Calculated properties

HfFe5 (F-43m, No. 216) by GGA-PBE => maximum local moment m_max 2.90 μB, magnetisation μ_0M 1.57 T, abs((N_↑ − N_↓)/(N_↑ + N_↓)) at E_F 20 %, energy by which FM order is favored over the best competing order 132 meV per magnetic atom
niobium triiodide (C2/m, No. 12) by r²SCAN+rVV10 => maximum local moment m_max 1.14 μB, magnetisation μ_0M 0.00 T, energy by which FM order is favored over the best competing order -45 meV per magnetic atom
KFe2OF5 (P4/mmm, No. 123) by r²SCAN+U => maximum local moment m_max 3.91 μB, magnetisation μ_0M 0.00 T, energy by which FM order is favored over the best competing order -210 meV per magnetic atom
TaCo3H (P63/mmc) by r²SCAN (remark: the magnetic order is undecided) => maximum local moment m_max 0.94 μB, magnetisation μ_0M 0.00 T, abs((N_↑ − N_↓)/(N_↑ + N_↓)) at E_F 0.0 %, energy by which FM order is favored over the best competing order -3 meV per magnetic atom
SrGdPt2As2 (P-3m1, No. 164) by r²SCAN => maximum local moment m_max 7.04 μB, abs((N_↑ − N_↓)/(N_↑ + N_↓)) at E_F 0.0 %
Dy2CrSbO7 (Imma) by r²SCAN+U (remark: 4f moments left out; the magnetic order is undecided) => maximum local moment m_max 2.48 μB, magnetisation μ_0M 0.27 T, energy by which FM order is favored over the best competing order 0.0 meV per magnetic atom
MnRuBr5 (C2/m, No. 12) by r²SCAN+U+rVV10 => maximum local moment m_max 4.50 μB, magnetisation μ_0M 0.00 T, energy by which FM order is favored over the best competing order -4 meV per magnetic atom
Mn4Ni4Be2P (P4/nmm) by r²SCAN+rVV10 (remark: the magnetic order is undecided) => maximum local moment m_max 3.60 μB, magnetisation μ_0M 0.33 T, abs((N_↑ − N_↓)/(N_↑ + N_↓)) at E_F 19 %, energy by which FM order is favored over the best competing order -244 meV per magnetic atom
BaCr2As2 (I4/mmm) by r²SCAN => maximum local moment m_max 3.17 μB, magnetisation μ_0M 0.00 T, abs((N_↑ − N_↓)/(N_↑ + N_↓)) at E_F 0.0 %, energy by which FM order is favored over the best competing order -134 meV per magnetic atom; vs experimental value: ordered moment 1.88 μB (for Cr, at 2 K, by neutron diffraction, on a powder)
sodium manganese trifluoride (Pna21, No. 33) by r²SCAN+U => maximum local moment m_max 4.25 μB, magnetisation μ_0M 0.00 T, energy by which FM order is favored over the best competing order -22 meV per magnetic atom
manganese(III) fluoride (C2/c, No. 15) by HSE => maximum local moment m_max 3.27 μB, magnetisation μ_0M 0.85 T, energy by which FM order is favored over the best competing order 26 meV per magnetic atom; vs experimental value: ordered moment 4 μB (monoclinic, for Mn, 4.2 K)
Sr3CoMnO7 (I4mm, No. 107) by r²SCAN (remark: the magnetic order is undecided) => maximum local moment m_max 2.51 μB, magnetisation μ_0M 0.00 T, abs((N_↑ − N_↓)/(N_↑ + N_↓)) at E_F 0.0 %, energy by which FM order is favored over the best competing order -6 meV per magnetic atom